| Compound | Symmetry | Case | Method | Remark | Result | lab value |
|---|---|---|---|---|---|---|
| Mg2Cd2TeS3 | Pm | - | PET-MAD-S 1.6 (machine-learned potential) | - | polycrystalline shear wave velocity 1.786 km/s; Debye temperature from elastic constants 197.2 K | - |
| orthorhombic CaMg2CdO4 (calcium magnesium cadmium oxide) | Cmmm | -3% biaxial strain in the (001) plane | r²SCAN | - | longest center-to-vertex distance in the Mg coordination polyhedron 2.259 Å; lattice strain Δd/d0 of the (001) planes 2.145 % | - |
| tetragonal ordered Co2NiAl0.5In2.5 | I4/mmm | - | r²SCAN | doubtful: the cells may be in different spin or electronic states, so their differences needn't come from the stated change | mass per unit volume 9.234 g cm⁻³; average nearest-neighbor distance ⟨dNN⟩ 2.627 Å; cell parameter a 4.229 Å; lattice parameter c 19.19 Å; average distance from Al to its 8 nearest neighbors 2.574 Å; average distance from In to its 8 nearest neighbors 2.668 Å | - |
| tetragonal Hg3S2Se | P-4m2 | - | PET-OMat-S (machine-learned potential) | - | shear modulus (VRH average) 16.34 GPa; aggregate Young's modulus Y (VRH) 43.81 GPa; elastic stiffness c11 73.40 GPa; elastic stiffness c12 24.02 GPa; elastic stiffness c13 40.21 GPa; elastic stiffness c33 57.23 GPa | - |
| tetragonal GdCuMnGe2 (gadolinium copper manganese germanide) | I-4m2 | - | DFT-LDA | - | density of states within about 0.2 eV of the Fermi energy 0.604 states/eV per atom; spin polarization near the Fermi level -22.22 %; largest atomic spin magnetic moment 6.955 μB | - |
| hexagonal GeNi6Si2 | P-6 | - | r²SCAN | - | cell volume per atom 11 Å³/atom | - |
| rhombohedral Al2S3 (aluminum sulfide) | R-3 | - | r²SCAN | without LO-TO splitting | ω_max(Γ) 457 1/cm | - |
| MoSi2-type AlAu2 | - | -0.5% biaxial strain in the (001) plane | SOGGA | - | lowest optical-branch frequency at the BZ center (negative for an imaginary mode) 97.13 1/cm | - |
| monoclinic AsSb3Se2Y6 | C2 | - | optB88-vdW | doubtful: it includes the strain energy of another functional's geometry | ΔH_mix relative to Y3Sb2Se (Immm) and Y3As2Se (Immm) 9.468 meV per atom | - |
| tetragonal Cu-Rh-Pt compound CuRh2Pt | I-4m2 | - | GGA-PBEsol | - | density of states within about 0.2 eV of the Fermi energy 0.935 states/eV per atom; mean Fermi speed 3.073 10⁵ m/s; shear modulus (VRH average) 111.7 GPa; aggregate Young's modulus Y (VRH) 293.3 GPa; elastic stiffness c11 362.3 GPa; elastic stiffness c12 224.4 GPa | - |
| orthorhombic In3NbO4 (indium niobium oxide) | Imm2 | - | GGA-PBEsol | - | cell parameter a 6.215 Å; length of lattice vector b 7.806 Å; lattice parameter c 6.103 Å; mass per unit volume 5.623 g cm⁻³; average nearest-neighbor distance ⟨dNN⟩ 2.035 Å | - |
| AgIn3As2Se2 | P-4m2 | - | GGA-PBEsol | - | cell volume per atom 28 Å³/atom | - |
| fluorite-type CoSi2 | - | - | GGA-PBEsol | - | cell volume per atom 12 Å³/atom | volume 12.87 Å³/atom (diffraction) |
| orthorhombic ordered ZrHf1.5Ti0.5O | Imm2 | - | MACE-MPA-0 (machine-learned potential) | - | cell volume per atom 17 Å³/atom | - |
| monoclinic Ba2SrPbSe4 (barium strontium lead selenide) | P2/m | +2.25% biaxial strain in the (001) plane, other dimensions held | GGA-PBEsol | without LO-TO splitting | ω_max(Γ) 134 1/cm | - |
| tetragonal Ta-Ni compound TaNi | P4/mmm | - | optB88-vdW | - | lowest optical-branch frequency at the BZ center (negative for an imaginary mode) 159.6 1/cm | - |
| hexagonal LaInO3 (lanthanum indium oxide) | P63/mmc | - | GGA-PBEsol | without LO-TO splitting | ω_max(Γ) 619 1/cm | - |
| monoclinic BaCaCs2Se4Zn | Cm | - | r2SCAN+D3(BJ) | doubtful: it includes the strain energy of another functional's geometry | ΔH_mix relative to Cs2BaZn2Se4 (C2/m) and Cs2BaCa2Se4 (C2/m) 10.21 meV per atom | - |
| KGaSnS4 | I-4 | - | r²SCAN | - | cell volume per atom 28 Å³/atom | - |
| hexagonal LaGaGe (lanthanum gallium germanide) | P6/mmm | - | MACE-MPA-0 (machine-learned potential) | - | shear modulus (VRH average) 39.45 GPa; aggregate Young's modulus Y (VRH) 98.84 GPa; elastic stiffness c11 121.3 GPa; elastic stiffness c12 58.00 GPa; elastic stiffness c13 35.41 GPa; elastic stiffness c33 105.3 GPa | - |
| tetragonal ordered Ba0.5Sr0.5Zn | P4/mmm | - | rSCAN | doubtful: it includes the strain energy of another functional's geometry | enthalpy of formation -0.1 eV atom⁻¹ | - |
| Sc2Ni4BCSi2 | Amm2 | - | HSE | without LO-TO splitting | ω_max(Γ) 670 1/cm | - |
| trigonal AsNO | P32 | on the lattice of PNO | r2SCAN+D3(BJ) | - | calculated E_gap 3.3 eV | - |
| cubic Ba2GaTaO6 (barium gallium tantalum oxide) | Fm-3m | - | r²SCAN | - | lowest optical-branch frequency at the BZ center (negative for an imaginary mode) 131.9 1/cm; one-third of the trace of the high-frequency dielectric tensor 4.493; orientationally averaged refractive index in the long-wavelength limit 2.120; double refraction (ne − no) 0.000 | - |
| half-Heusler TiPtGe | F-43m | +1.5% biaxial strain in the (110) plane | GGA-PBEsol | - | energy difference ΔE with respect to the unstrained lattice 6.495 meV per atom; average in-plane stress (tensile positive) 3.913 GPa | - |
| trigonal Al3AsPSb | P3m1 | - | GGA-PBEsol | - | Debye temperature from elastic constants 367.6 K | - |
| cubic CdO2 | - | -3.6% biaxial strain in the (110) plane | r2SCAN+D3(BJ) | without LO-TO splitting | ω_max(Γ) 897 1/cm | - |
| orthorhombic CSi | Imm2 | at 10 GPa | vdW-DF2 | - | cell volume per atom 11 Å³/atom | CSi (R3m) at ambient pressure: volume 10.33 Å³/atom (diffraction) |
| tetragonal ordered Cd0.2Zn0.8S0.2Te0.8 | I-4 | - | HSE | - | cell volume per atom 28 Å³/atom | - |
| cubic Ge2Si | Fm-3m | - | rev-vdW-DF2 | - | lowest optical-branch frequency at the BZ center (negative for an imaginary mode) 119.4 1/cm | - |
| rhombohedral KNa2InCl6 (potassium sodium indium chloride) | R-3 | - | GGA-PBEsol | - | cell volume per atom 28 Å³/atom | - |
| trigonal Li2SnF6 (lithium tin fluoride) | P-31m | - | HSE | - | calculated E_gap 7.8 eV | - |